First-principles data

With DFT (PBEsol), we obtain for zinc metavanadate in C2 a theoretical electronic band gap of 2.51 eV. In the lab, ZnV2O6 (C2) shows an optical gap of 2.09 eV (from a Tauc plot for an indirect gap, at an unstated temperature, by diffuse reflectance, on a powder).